Computed values

tetragonal rutile SnO$_2$, -2.25% biaxial strain in the (100) plane by HSE => volume 12 Å³/atom; vs observed: unstrained SnO2 (P42/mnm): volume 11.91 Å³/atom (diffraction)
BeMg3S4 [I-42m] by vdW-DF2 => volume 21 Å³/atom
tetrabasic lead sulfate (Pb$_5$SO$_8$), -2% biaxial strain in the (001) plane by PET-OMAD-S (machine-learned potential) => volume 17 Å³/atom; vs observed: unstrained Pb5SO8 (P21/c): volume 17.52 Å³/atom (diffraction)
orthorhombic AuAgCs$_8$Br$_6$ [Immm] by GGA-PBEsol => volume 47 Å³/atom
monoclinic SbS$_2$ [C2/m], +3% biaxial strain in the (001) plane by rev-vdW-DF2 => volume 24 Å³/atom
PdPt4 [C2/m], +0.5% uniaxial strain along [010] by GGA-PBEsol => volume 15 Å³/atom
Ba2IrN6 [Fm-3m] by r²SCAN => volume 15 Å³/atom
Co4Al3Si [P4/mmm], at 10 GPa by PET-OMat-S (machine-learned potential) => volume 11 Å³/atom
tetragonal DyCd$_3$ [I4/mmm], -1.2% uniaxial strain along [110] by SevenNet-l3i5 (machine-learned potential) => volume 23 Å³/atom
triclinic C$_{10}$H$_6$S$_2$ [P$\bar{1}$], at 3 GPa by rVV10 => volume 10 Å³/atom; vs observed: C10H6S2 (P-1) at ambient pressure: volume 11.80 Å³/atom (298 K, diffraction)
orthorhombic Y$_4$Sb$_3$Se [Pmm2] by PET-OMAD-S (machine-learned potential) => volume 28 Å³/atom
monoclinic GeSiO$_3$ [P2/c] by SevenNet-0 (machine-learned potential) => volume 15 Å³/atom
monoclinic VTi$_3$B$_4$ [Cm], -0.75% uniaxial strain along [100] by SevenNet-l3i5 (machine-learned potential) => volume 10 Å³/atom
tetragonal Cu$_2$EuBaSe$_2$F$_2$ [P4mm] by GGA-PBEsol => volume 18 Å³/atom
tetragonal Fe$_4$USi$_4$ [I4/m], +1.2% biaxial strain in the (001) plane by r²SCAN (remark: not the ground state; doubtful) => volume 15 Å³/atom
hexagonal LaSi$_4$C$_4$ [P$\bar{6}$m2] by N12 => volume 18 Å³/atom
Cd3SSe2 [P3m1], +3.6% uniaxial strain along [0001] by SevenNet-l3i5+D3(BJ) (machine-learned potential) => volume 28 Å³/atom
tetragonal SnInPd [P4mm], at 4 GPa by r²SCAN => volume 20 Å³/atom
Cu3N [Pm-3m] by GGA-PBEsol => volume 13 Å³/atom; vs observed: volume 13.87 Å³/atom (diffraction)
trigonal Cr$_2$FeSrO$_8$ [P$\bar{3}$m1], -2% uniaxial strain along [11-20] by GGA-PBEsol => volume 14 Å³/atom
tetragonal Ni$_3$Pt$_2$V$_3$Mn$_2$ [P4/mmm] by GGA-PBEsol => volume 12 Å³/atom
orthorhombic VMg$_2$O$_3$ [Immm], -1% uniaxial strain along [010] by r²SCAN => volume 9 Å³/atom
Hf2N2Se [P63/mmc] by GGA-PBEsol => volume 15 Å³/atom
Nb2SSeTe2 [P3m1], P3m1 order with 31% unlike pairs by rev-vdW-DF2 => volume 24 Å³/atom
tetragonal MoSrO$_4$ [I4$_1$/a], at 16 GPa by r²SCAN => volume 13 Å³/atom; vs observed: MoSrO4 (I41/a) at ambient pressure: volume 14.64 Å³/atom (298 K, diffraction)
tetragonal Co$_3$Nb [I4/mmm] by PET-OMat-S (machine-learned potential) => volume 12 Å³/atom
rhombohedral WTl$_6$O$_{12}$ [R$\bar{3}$] by HSE => volume 14 Å³/atom
monoclinic C$_9$H$_4$BrN$_3$S$_2$ [P2$_1$/c] by rVV10 => volume 13 Å³/atom; vs observed: volume 13.59 Å³/atom (293 K, diffraction)
monoclinic HgN$_2$ [C2/m], at 2 GPa by DFT-LDA => volume 16 Å³/atom
orthorhombic CoCu$_2$O$_3$ [Pmmn] by r²SCAN => volume 10 Å³/atom; vs observed: volume 9.98 Å³/atom (diffraction)
rhombohedral Pb$_3$SnO$_6$ [R3] by optPBE-vdW => volume 17 Å³/atom
cubic K$_2$SiH$_6$ [Fm$\bar{3}$m] by r²SCAN => volume 13 Å³/atom